| Compound | Space group | System | Method | Result | experiment |
|---|---|---|---|---|---|
| MnSi (manganese silicide) | #198 | in the WSi lattice | PBEsol | DOS within ~0.2 eV of E_F 0.473 states/eV per atom; degree of spin polarisation around E_F -33.56 %; isotropic shear modulus μ (Hill approximation) 60.04 GPa; Young's modulus (Voigt–Reuss–Hill average) 133.4 GPa; elastic stiffness coefficient c11 139.7 GPa; elastic stiffness coefficient c12 15.97 GPa | - |
| CsSrBi | #129 | at 3 gigapascals | r²SCAN | calculated bandgap energy 1.60 eV | - |
| Nb2Mo5 | I4/mmm | - | SevenNet-l3i5 (machine-learned potential) | isotropic shear modulus μ (Hill approximation) 36.61 GPa; Young's modulus (Voigt–Reuss–Hill average) 104.1 GPa; elastic stiffness coefficient c11 297.4 GPa; elastic stiffness coefficient c12 185.0 GPa; elastic stiffness coefficient c13 182.5 GPa; elastic stiffness coefficient c33 284.6 GPa | - |
| Zn2Hg2SSe2Te | #38 | - | HSE06 | average volume per atom 26.7 Å³ per atom | - |
| anticotunnite dilithium oxide | - | -1.5% [001] uniaxial strain | PBEsol | average volume per atom 7.5 Å³ per atom | unstrained Li2O (Fm-3m): volume 8.26 Å³/atom (diffraction) |
| CaZnAsI | #166 | - | MACE-MPA-0+D3(BJ) (machine-learned potential) | isotropic shear modulus μ (Hill approximation) 16.18 GPa; Young's modulus (Voigt–Reuss–Hill average) 40.23 GPa; elastic stiffness coefficient c11 66.42 GPa; elastic stiffness coefficient c12 20.38 GPa; elastic stiffness coefficient c13 9.31 GPa; elastic stiffness coefficient c33 37.14 GPa | - |
| Hf2VPb | #123 | - | LDA | reflectivity R(λ = 589 nm) 49.61 %; real refractive index (589 nm) 4.025; Im(ñ) at 589 nm 2.588; real refractive index (193 nm) 1.072; Im(ñ) at 193 nm 2.096 | - |
| Cd6MgZnS6Se2 | #42 | biaxially strained by +1.2% in the (010) plane | r²SCAN | hole effective mass m_h* harmonically averaged over directions 0.404 m_e; strain energy E_s 1.804 meV/atom; ⟨σ_∥⟩ (tension positive) 1.103 GPa | - |
| Ca2Au4AgSn3 | #115 | - | PBEsol+U | calculated bandgap energy 0.00 eV | - |
| Mg4Sn3GeN8 | #1 | - | TPSSh | calculated minimum vertical band gap 2.167 eV | - |
| MnIrCoSn | F-43m | - | r²SCAN | net spin moment 1.28 μ_B/atom | - |
| KC2N2I | #12 | +2% [010] uniaxial strain | r²SCAN | first-shell K bond distance (max.) 2.924 Å | - |
| Rb2CsYF6 | #225 | - | B3LYP | calculated minimum vertical band gap 7.508 eV; median energy of optical transitions 16.01 eV | - |
| Ag2CdZn3Ga2S8 | #1 | - | HSE06 | lattice constant a 6.438 Å; unit-cell parameter b 6.712 Å; unit-cell parameter c 7.952 Å; volumetric mass density 4.447 g/cm3; nearest-neighbor distance averaged over all atoms 2.342 Å; distance from silver to the closest atom in its first coordination shell 2.532 Å | - |
| MoAg | #51 | - | TM | DOS within ~0.2 eV of E_F 0.814 states/eV per atom; mean Fermi speed 3.861 10⁵ m/s | - |
| Sc2Rh4SnGe | #129 | - | PBEsol | isotropic shear modulus μ (Hill approximation) 77.47 GPa; Young's modulus (Voigt–Reuss–Hill average) 203.6 GPa; elastic stiffness coefficient c11 261.8 GPa; elastic stiffness coefficient c12 136.8 GPa; elastic stiffness coefficient c13 149.6 GPa; elastic stiffness coefficient c33 244.7 GPa | - |
| Ba2TiSnO6 | #123 | - | r²SCAN | volumetric mass density 6.643 g/cm3; nearest-neighbor distance averaged over all atoms 2.170 Å; lattice constant a 4.070 Å; unit-cell parameter c 8.106 Å; mean distance d_avg of the 6 nearest atoms from the Sn site 2.056 Å | - |
| B2S2O9 | C2 | +1.5% biaxial strain in the (001) plane, other dimensions held | LDA | electron effective mass m* 1.03 m_e | - |
| Cs3LiPd2H4 | #38 | - | vdW-DF3-opt1 | formation enthalpy -0.24 eV per atom | - |
| CaTiH5 | #74 | - | HSE06 | average volume per atom 11.5 Å³ per atom | - |
| Sr4Bi2Se | #139 | - | r²SCAN | electron effective mass m* 0.09 m_e | - |
| FePd3 | P4/mmm | - | OFR2 | net spin moment 0.00 μ_B/atom | FePd3 (Cu3Au type, Pm-3m): saturation moment per atom 1 μB (approximate value) |
| In4Sn4SbP3 | #215 | - | r²SCAN | average volume per atom 28.4 Å³ per atom | - |
| Y4Ta3NbO16 | #5 | in the Sc4Ta3NbO16 lattice | PBEsol | hole effective mass m_h* harmonically averaged over directions 1.312 m_e | - |